compound & symmetry & system & method & remark & result & experiment \\
\hline
BaPdGa & P4/nmm & - & DFT-PBEsol & - & lowest optical phonon at the zone centre (negative if imaginary) 11.71 cm⁻¹ & - \\
MgIn$_{2}$GeN$_{4}$ & I-42m & - & PET-MAD-S 1.6 (machine-learned potential) & - & lowest optical phonon at the zone centre (negative if imaginary) 142.9 cm⁻¹ & - \\
SrAg$_{2}$Y & Fm-3m & on the lattice of SrMg2Y & TPSS & - & calculated band gap 0.00 eV & - \\
ordered Sn$_{0.4}$Si$_{0.2}$Ge$_{0.4}$ & R3m & - & BEEF-vdW & - & formation energy 0.09 eV per atom & - \\
V2Ru3Zn & P4/mmm & - & DFT-HSE06 & - & calculated band gap 0.00 eV & - \\
potassium tellurate (K$_{2}$TeO$_{4}$) & I4/mmm & - & MACE-MPA-0 (machine-learned potential) & - & bulk modulus 44 GPa & - \\
copper germanium selenide (Cu$_{2}$GeSe$_{3}$) & P31m & - & DFT-PBEsol & - & volume 21.4 Å³ per atom & Cu2GeSe3 (Cc): volume 21.48 Å³/atom (293 K, diffraction) \\
Pt$_{4}$Ag$_{3}$ & I4/mmm & - & DFT (LDA) & - & density of states within about 0.2 eV of the Fermi level 1.012 states/eV per atom & - \\
CuAl$_{2}$BiSe$_{2}$ & I-4m2 & - & PET-OMAD-S (machine-learned potential) & without LO-TO splitting & highest zone-center phonon frequency 342 cm⁻¹ & - \\
magnesium telluride (MgTe) & F-43m & - & MACE-MPA-0 (machine-learned potential) & - & volume 34.1 Å³ per atom & MgTe (P63mc): volume 33.00 Å³/atom (diffraction) \\
TiPdGe & F-43m & +0.75% biaxial strain in the (110) plane & DFT (LDA) & - & calculated smallest direct gap 1.417 eV & - \\
MgSnF6 & P312 & - & vdW-DF2 & - & mean electron effective mass 0.64 electron masses & - \\
cubic dicalcium stannide & Fm-3m & -2% uniaxial strain along [001] & DFT-r2SCAN & - & density 3.106 g/cm³; mean distance to the nearest neighbour 3.257 Å; shortest distance from Ca to its first shell of neighbours 3.257 Å; longest distance from Ca to its first shell of neighbours 3.257 Å; mean transverse strain 0.366 % & unstrained Ca2Sn (Pnma): density 3.47 g/cm³ (single crystal, 273 K) \\
Ca$_{2}$Ga$_{2}$Se$_{5}$ & P-3m1 & - & r²SCAN+D3(BJ) & - & calculated band gap 0.40 eV & - \\
CdMg$_{2}$SO$_{2}$ & Cm & - & MACE-MPA-0 (machine-learned potential) & - & transverse speed of sound in a polycrystal 2.523 km/s; elastic Debye temperature 331.4 K & - \\
CsAg$_{2}$Br$_{3}$ & Immm & - & DFT-r2SCAN & - & calculated band gap 1.92 eV & - \\
Ag2Br3Cl & Pm & - & HSE06+D3(BJ) & - & volume 25.7 Å³ per atom & - \\
InBiSe & P2$_{1}$/m & - & r²SCAN+D3(BJ) & without LO-TO splitting & highest zone-center phonon frequency 209 cm⁻¹ & - \\
zinc-blende BeSe & F-43m & - & PBEsol+D3(BJ) & - & calculated band gap 2.39 eV & band gap 4.2 eV \\
HfPtCuZn & F-43m & - & PET-OMAD-S (machine-learned potential) & - & bulk modulus 162 GPa & - \\
BaTiAs$_{2}$O$_{8}$ & P-3 & - & DFT-PBEsol & - & lowest optical phonon at the zone centre (negative if imaginary) 64.73 cm⁻¹; mean electronic relative permittivity 4.047; long-wavelength refractive index (mean over directions) 2.012; birefringence (extraordinary less ordinary index) -0.076 & - \\
Au$_{2}$InAlTe$_{4}$ & I-4 & - & DFT-PBEsol & - & volume 31.0 Å³ per atom & - \\
CoMoCu & P4/nmm & - & DFT-HSE06 & - & calculated band gap 0.00 eV & - \\
W$_{2}$MoSiC$_{4}$ & P3m1 & - & DFT-PBEsol & - & bulk modulus 245 GPa & - \\